compound & symmetry & system & functional & remark & result & experimental value \\
\hline
Fe2AsSb & Amm2 & +3% biaxial strain in the (001) plane & PET-OMat-S (machine-learned potential) & - & energy relative to the unstrained cell 15.96 meV/atom; mean in-plane stress, positive in tension 5.276 GPa & - \\
4H-SiC & - & initialized in form 1 of P63mc & DFT (PBE) & - & theoretical smallest direct gap 3.424 eV & SiC (3C, F-43m): smallest direct gap = 6.0 eV (298 K) \\
c-BP & - & - & SevenNet-0 (machine-learned potential) & - & Vickers hardness (empirical estimate) 10.48 GPa; longitudinal speed of sound in a polycrystal 9.645 km/s; transverse speed of sound in a polycrystal 4.824 km/s; elastic Debye temperature 711.0 K & Knoop hardness = 3200 kgf/mm² (100 g load), Debye temperature = 985 K \\
cubic Ni2VSb & Fm-3m, #225 & - & PET-OMat-S (machine-learned potential) & - & volume 14 Å³ per atom & - \\
AlB2N3 & Cm & - & MS2 & - & theoretical band gap 3.4 eV & - \\
trigonal Sc3In2AlN6 & P3m1, #156 & -0.75% equibiaxial strain in (0001) & CHGNet 0.3.0+D3(BJ) (machine-learned potential) & - & volume 11 Å³ per atom & - \\
InGaTe2 & - & sheet & PBE+D3(BJ) & doubtful & ionization potential 5.4 eV & - \\
trigonal W4S7Se & P3m1, #156 & -2% strain applied along the [11-20] axis & GFN1-xTB (tight binding) & doubtful: it relaxed to a cell whose proportions differ from the given one's by over 8% & volume 17 Å³ per atom & - \\
Ga2Al2B3As7 & I-4m2 & - & revTPSS & doubtful & mean electron mass 0.29 electron masses & - \\
BaSr2Hf3O9 & P4/mmm & - & r2SCAN meta-GGA & - & mean electron mass 0.49 electron masses & - \\
tetragonal Na & I4/mmm, #139 & - & r²SCAN+SOC & - & volume 38 Å³ per atom & Na (Im-3m): volume = 37.98 Å³/atom (78 K, diffraction) \\
cubic NiSb & Fm-3m, #225 & - & DFT (PBEsol) & - & volume 18 Å³ per atom & NiSb (P63/mmc): volume = 17.28 Å³/atom (diffraction) \\
CoNi2Cu2 & R3m & -1.5% biaxial strain in the (0001) plane & EAM (force field) & - & energy relative to the unstrained cell 5.827 meV/atom; mean in-plane stress, positive in tension -5.751 GPa & - \\
LiMn2S4 & Fd-3m & - & DFT-LDA & - & net moment 0.7 μB per atom & - \\
orthorhombic IrNiO4 & Cmmm, #65 & - & PBE+U & - & net moment 0.3 μB per atom & - \\
In2GaAlO6 & Cm & +1% biaxial strain in the (100) plane & DFT (PBE) & - & volume 12 Å³ per atom & - \\